Crystal	Symmetry	Case	experiment	Method	Volume [Å³/atom]
Al2BN3	I-4m2	-	-	RPBE	9.1
zinc-blende CdS	F-43m	-	volume 24.81 Å³/atom (diffraction)	PET-OMAD-S (machine-learned potential)	24.7
Ti2Pt2GeSi	P-4m2	-	-	DFT-PBEsol	16.9
AlBNAs	R3m	+0.8% biaxial strain in the (10-10) plane	-	DFT-PBEsol	12.6
NaNCO	R3m	-	volume 13.93 Å³/atom (diffraction)	DFT-PBEsol	14.3
BN	P-6m2	-	BN (F-43m): volume 5.91 Å³/atom (diffraction)	DFT (LDA)	8.7
Mg2CaAs2	P-3m1	-	volume 23.26 Å³/atom (diffraction)	DFT-PBEsol	22.9
B2 CoAl	Pm-3m	-0.5% biaxial strain in the (001) plane	-	PET-OMAD-S (machine-learned potential)	11.2
wurtzite cadmium selenide	P6_3mc	-	volume 28.05 Å³/atom (diffraction)	DFT-r2SCAN	28.8
6H-silicon carbide	P6_3mc	started as P63mc (form 2)	volume 10.36 Å³/atom (6-layer polytype, diffraction)	PET-OMat-S (machine-learned potential)	10.5
B2 rhodium aluminide	Pm-3m	-1.5% uniaxial strain along [111]	-	DFT-r2SCAN	13.1
delafossite CuAlO2	R-3m	+0.75% uniaxial strain along [11-20]	unstrained CuAlO2 (R-3m): volume 10.04 Å³/atom (diffraction)	DFT-PBEsol	10.0
Bi3Sc4Sb	Pm-3m	-	-	PET-OMAD-S (machine-learned potential)	25.7
C15 Ni2Lu	-	-	volume 14.69 Å³/atom (diffraction)	DFT-PBEsol	14.1
AlAg	R-3m	-	-	DFT-PBE	17.0
zinc-blende aluminum arsenide	F-43m	-	volume 22.67 Å³/atom (diffraction)	GFN1-xTB (tight binding)	21.7